DFT results

crystal	space group	case	functional	V/N [Å³ per atom]	lab value
In2Al6AsPSb6	Cm, no. 8	ε_biax = -4.5% in the (001) plane	r2SCAN	26.9	-
ScMn2Ge4	I4/mmm, no. 139	-	HISS	17.7	-
C10H14MgN4O8	P-1, no. 2	ε_biax = +0.75% in the (001) plane	rVV10	9.4	unstrained C10H14MgN4O8 (P-1): volume = 9.69 Å³/atom (293 K, diffraction)
Eu3SnZnTe5	R3m, no. 160	pressurized to 2 GPa	PET-OMat-S (machine-learned potential)	31.2	-
Cu3Sn	P6_3/mmc, no. 194	ε_biax = -2.4% in the (11-20) plane	r2SCAN	13.9	unstrained Cu3Sn (Cmcm): volume = 14.29 Å³/atom (293 K, diffraction)
Ca2Fe2N3	C2/m	-	PBEsol	12.0	-
double perovskite Ba2MnMoO6	-	-	MS2	13.6	volume = 13.62 Å³/atom (diffraction)
Hf5Ir	C2/m, no. 12	-	r²SCAN+D3(BJ)-ATM+SOC	20.3	-
Mn3AsCl2Br	Pm, no. 6	-	PBEsol	27.3	-
Fe2In3	P-3m1, no. 164	ε_biax = +2% in the (0001) plane	HSE06	20.4	-
Mn3Se4	P6_3/m, no. 176	-	PBEsol	18.8	-
Ti3NbFe2	P4/mmm, no. 123	-	r2SCAN	14.3	-